Simulation summary

Calculations on Zr10Au3Al3 [Fmm2] with DFT (LDA) yield a density of 8.47 g/cm³ and a states at Fermi level of 1.08 per eV per atom.
Calculations on TaPdPt2 [P21/m] with DFT-r2SCAN yield a formation energy of -0.73 eV per atom.
With DFT-r2SCAN, we obtain for Ca2Cu2Ga [Immm] a least plasma energy over polarisations of 2.70 eV, a share of sunlight that a flat surface absorbs of 32 %, a plasmonic quality −ε1/ε2 at 532 nm of 0.90, a reflectance at 532 nm of 65 %, a transmittance of daylight through a film 10 nm thick of 39 % and a contrast of the reflectance between polarisations at 532 nm of 24 points.
Calculations on NaGaO2 [Pna21] with DFT-HSE06 yield a calculated least direct gap of 4.66 eV.
Calculations on Ti2Sn [P63/mmc] with DFT-PBEsol yield a formation energy of -0.39 eV per atom.
With r²SCAN with the coupling to phonons, we obtain for δ-AuSn [P63/mmc] a Sommerfeld coefficient γ in r2SCAN of 2.36 mJ/(mol K²).
With r²SCAN+D4, we obtain for GaONCl4 [P1] a density of 2.28 g/cm³ and an energy above competing phases of 20 meV/atom.
Calculations on AgAlO2 [Pna21] with HISS yield a calculated band gap by HISS of 3.25 eV and a calculated excess of the least direct gap over the band gap by HISS of 0.25 eV. In the lab, it shows a band gap of 2.8 eV (powder).
Calculations on Hf3Se2S7 [P-1] with a calculation of effective masses (r²SCAN on HSE06+D3's structure, without spin-orbit coupling) yield a hole mass in the heaviest direction of 2.78 mₑ, a holes' distance to the next band at their edge of 0.20 eV, an electrons' least distance to the next band, among the states near their edge of 0.05 eV, a holes' least distance to the next band, among the states near their edge of 0.02 eV, a distance from the electrons' edge to the other spin's of 0.00 eV and a distance from the holes' edge to the other spin's of 0.00 eV.
Calculations on alpha-LiGaO2 with DFT-r2SCAN yield an electronic permittivity of 3.46, a lowest optical vibration of 213 cm⁻¹, a highest vibration at Γ, with the longitudinal shift of 681 cm⁻¹ and a polar coupling factor 1/ε∞ − 1/ε0 of 0.223. In the lab, LiGaO2 (Pna21) shows an electronic permittivity of 2.93 (along b, by spectroscopic ellipsometry).
Calculations on La2PtGeI2 [P3m1] (temperature: 300) with Boltzmann equation in r²SCAN+D4 yield a mean lattice thermal conductivity at 300 K by the Boltzmann equation in r2SCAN of 2.41 W/(m K).
Calculations on HfTaCN [R3m] with DFT-r2SCAN yield a phonon-limited resistivity at 300 K of 23.7 μΩ cm.
Calculations on Ca2MgTe2I2 [R-3m] with HSE06+D3 yield a volume of 31.7 Å³ per atom.
Calculations on filled skutterudite CeFe4P12 [Im-3] with DFT-r2SCAN yield a volume of 13.8 Å³ per atom.
Calculations on Li2SrNF [Cmcm] with r²SCAN+rVV10 yield a density of 3.30 g/cm³ and a cohesive energy of 3.82 eV/atom.
With r²SCAN+rVV10, we obtain for TaAs2 [C2/m] a magnetic moment of 0.00 μB per atom.